Calculated properties

MgLa2HfO6 in R-3, in the MgLa2GeO6 lattice; LDA+U (remark: without LO-TO splitting); highest Γ-point phonon frequency: 840 cm^-1
NiAs-type TiSe in P63/mmc, -2% biaxial strain in the (11-20) plane; PET-MAD-S 1.6 (machine-learned potential) (remark: without LO-TO splitting); highest Γ-point phonon frequency: 279 cm^-1
CuGa3P2Te2 in P-4m2; PET-OMat-S+D3(BJ) (machine-learned potential) (remark: without LO-TO splitting); highest Γ-point phonon frequency: 343 cm^-1
SrNiMn2 in R3m; GGA-PBEsol (remark: not the ground state; without LO-TO splitting); highest Γ-point phonon frequency: 277 cm^-1
PbCl4 in C2/c, at 1.5 GPa; rVV10 (remark: without LO-TO splitting); highest Γ-point phonon frequency: 313 cm^-1
NO2 in P-1, at p = 4 GPa; DFT-LDA (remark: without LO-TO splitting); highest Γ-point phonon frequency: 1785 cm^-1; vs measured: NO2 (Im-3) at ambient pressure: highest zone-centre phonon = 1724 cm⁻¹ (Raman)
TaNiSi in F-43m; MACE-MPA-0 (machine-learned potential) (remark: without LO-TO splitting); highest Γ-point phonon frequency: 308 cm^-1
Ag2CdGeS4 in I-42m; r2SCAN meta-GGA (remark: without LO-TO splitting); highest Γ-point phonon frequency: 371 cm^-1
W5Fe in P4/mmm; MACE-MPA-0 (machine-learned potential) (remark: without LO-TO splitting); highest Γ-point phonon frequency: 225 cm^-1
ZrSn2S6 in R-3; HSE06+D3(BJ) (remark: without LO-TO splitting); highest Γ-point phonon frequency: 350 cm^-1
Cd3Zn2Sn in P4/mmm; GGA-PBEsol (remark: without LO-TO splitting); highest Γ-point phonon frequency: 139 cm^-1
BaMgCuAs2 in I-4m2; HSE06 hybrid DFT (remark: doubtful: it relaxed to a cell whose proportions differ from the given one's by over 8%; without LO-TO splitting); highest Γ-point phonon frequency: 291 cm^-1
Sc4MgAg in P4/mmm; MACE-MPA-0 (machine-learned potential) (remark: without LO-TO splitting); highest Γ-point phonon frequency: 218 cm^-1
Pb2HfTiO6 in Imm2, at p = 4 GPa; GGA-PBEsol (remark: without LO-TO splitting); highest Γ-point phonon frequency: 818 cm^-1
InGeS3 in C2/m, (001) in-plane biaxial strain of -2%; rVV10 (remark: without LO-TO splitting); highest Γ-point phonon frequency: 408 cm^-1
fluorite-type AuIn2, ε_[110] = -0.75%, uniaxial; optB88-vdW (remark: without LO-TO splitting); highest Γ-point phonon frequency: 118 cm^-1
Hg2Zn2STe3 in Pm, at p = 2 GPa; Stillinger-Weber (force field) (remark: without LO-TO splitting); highest Γ-point phonon frequency: 406 cm^-1
NaLiGa2Te4 in I-4; PET-OMAD-S+D3(BJ) (machine-learned potential) (remark: without LO-TO splitting); highest Γ-point phonon frequency: 294 cm^-1
Sr3CaSe8 in P2, ε_[001] = +2.4%, uniaxial; r2SCAN meta-GGA (remark: without LO-TO splitting); highest Γ-point phonon frequency: 249 cm^-1
TeCl3 in Cm, at 6 GPa; DFT-LDA (remark: without LO-TO splitting); highest Γ-point phonon frequency: 326 cm^-1
Cd4SSe2Te in P2/m; GGA-PBEsol (remark: without LO-TO splitting); highest Γ-point phonon frequency: 177 cm^-1
LiZn2ScSe4 in I-42m, at p = 1 GPa; HSE06 hybrid DFT (remark: without LO-TO splitting); highest Γ-point phonon frequency: 360 cm^-1
CaNi2Si in Pmmn, in the BaNi2Si lattice; GGA-PBEsol (remark: without LO-TO splitting); highest Γ-point phonon frequency: 376 cm^-1
MgTiCuZn in F-43m, at p = 10 GPa; PET-OMat-S (machine-learned potential) (remark: without LO-TO splitting); highest Γ-point phonon frequency: 321 cm^-1
AuF2 in Cmce, ε_[001] = -2%, uniaxial; HSE06+D3(BJ) (remark: without LO-TO splitting); highest Γ-point phonon frequency: 511 cm^-1
NiRhF6 in R-3, (0001) in-plane biaxial strain of -2.4%; GGA-PBEsol (remark: without LO-TO splitting); highest Γ-point phonon frequency: 563 cm^-1
Heusler Co2FeSi, under uniaxial strain of -3.6% in the [001] direction, other dimensions fixed; MACE-MPA-0 (machine-learned potential) (remark: without LO-TO splitting); highest Γ-point phonon frequency: 319 cm^-1
Cd5HgSSe5 in R3; GGA-PBEsol (remark: without LO-TO splitting); highest Γ-point phonon frequency: 261 cm^-1
CaMgAgGa in F-43m; PET-OMAD-S (machine-learned potential) (remark: without LO-TO splitting); highest Γ-point phonon frequency: 218 cm^-1
Cr3Si-type Nb3Rh, (001) in-plane biaxial strain of +0.75%; HSE06 hybrid DFT (remark: without LO-TO splitting); highest Γ-point phonon frequency: 323 cm^-1
Mg2NbZn3 in P4/mmm; MACE-MPA-0 (machine-learned potential) (remark: doubtful: it relaxed to a cell whose proportions differ from the given one's by over 8%; without LO-TO splitting); highest Γ-point phonon frequency: 216 cm^-1
Sn3SiGe4 in Cm, at p = 2 GPa; GGA-PBEsol (remark: without LO-TO splitting); highest Γ-point phonon frequency: 344 cm^-1